According to PET-OMAD-S (machine-learned potential), Ge₂GaSb₃Te₄Se₄ (space group Cm, No. 8) has a lowest zone-centre optic mode frequency (negative when imaginary) of -72.23 cm⁻¹. At the GGA-PBE level, orthorhombic calcium hydride ((010)-plane biaxial strain: -0.8%) shows a total energy per atom referenced to zero strain of 0.486 meV per atom and a mean biaxial stress (tension positive) of -0.819 GPa. According to r²SCAN, Ba₃Ti₂ZrO₉ (space group Cmmm, No. 65) ((001)-plane biaxial strain: -2.4%) has a total energy per atom referenced to zero strain of 19.16 meV per atom and a mean biaxial stress (tension positive) of -9.679 GPa. According to r²SCAN, BaSrZr2O6 (space group R3m) (remark: doubtful: it includes the strain energy of another functional's geometry) has an enthalpy of formation of -3.61 eV per atom. At the GGA-PBEsol level, Cu2ZnSnSe4 (space group I-42m) (-0.8% biaxial strain in the (110) plane) shows a total energy per atom referenced to zero strain of 1.072 meV per atom and a mean biaxial stress (tension positive) of -0.881 GPa. At the GFN1-xTB (tight binding) level, WV₃C₄ (space group P3̄m1, No. 164) shows a lowest zone-centre optic mode frequency (negative when imaginary) of 90.08 cm⁻¹. At the GGA-PBE level, LiLa2RuO6 (space group P21/c) (-0.75% biaxial strain in the (010) plane) shows a hole effective mass (harmonic mean over directions) of 2.228 m_0, a largest on-site spin moment of 1.474 μ_B, a total energy per atom referenced to zero strain of 0.779 meV per atom and a mean biaxial stress (tension positive) of -1.253 GPa. As measured, unstrained LiLa2RuO6 (P21/c) has an ordered moment of 2.2 μB (powder, for Ru, neutron diffraction). At the r2SCANh level, wurtzite copper(I) chloride (space group P6₃mc, No. 186) (+0.8% axial strain in the [11̄00] direction) shows a theoretical band gap of 1.86 eV. When unstrained CuCl (F-43m) is measured, the band gap is 3.42 eV (single crystal, direct). According to SevenNet-l3i5 (machine-learned potential), K₂OsH₅Br (space group I4mm, No. 107) (remark: not the ground state; doubtful: it relaxed to a cell whose proportions differ from the given one's by over 8%) has an enthalpy of formation of -0.27 eV per atom. According to PET-OMat-S+D3(BJ) (machine-learned potential), AgCuF4 (space group P21/c) (+2.4% shear strain between [001] and [010]) has a total energy per atom referenced to zero strain of 0.150 meV per atom and a tangential stress of 0.156 GPa. According to GGA-PBE, MgHfSi (space group P6₃/mmc, No. 194) has an enthalpy of formation of -0.16 eV per atom. At the SevenNet-l3i5 (machine-learned potential) level, Hf₃W₃Si₂C₄ (space group P3m1, No. 156) shows a lowest zone-centre optic mode frequency (negative when imaginary) of 46.56 cm⁻¹. According to PET-OMat-S (machine-learned potential), PbFCl-type neodymium oxychloride (+0.5% axial strain in the [100] direction) has a volume of 18.9 Å^3/atom. As measured, unstrained NdOCl (P4/nmm) has a volume of 18.25 Å³/atom (diffraction). According to revPBE, Sn₇Si₅ (space group P3m1, No. 156) ((0001)-plane biaxial strain: -2%) has a theoretical band gap of 0.00 eV. According to PET-OMat-S (machine-learned potential), Sb (space group Im-3m) has a polycrystalline shear modulus in the Voigt-Reuss-Hill approximation of 17.27 GPa, a Young's modulus (Voigt–Reuss–Hill average) of 47.38 GPa, an elastic constant C11 of 82.15 GPa, an elastic constant C12 of 51.32 GPa, an elastic constant C44 of 18.63 GPa and a Poisson's ratio from the Hill-averaged bulk and shear moduli of 0.372. When Sb (R-3m) is measured, the shear modulus is 19 GPa and the Young's modulus is 77.9 GPa (as-cast). When Sb (α-As type, R-3m) is measured, the Poisson's ratio is 0.25. At the GGA-PBE level, ordered Si₀.₅Ge₀.₅ (space group Pm, No. 6) ((001)-plane biaxial strain: -1%) shows a maximum first-shell Si–neighbour separation r_max of 2.465 Å and a (001) out-of-plane strain of 0.335 %.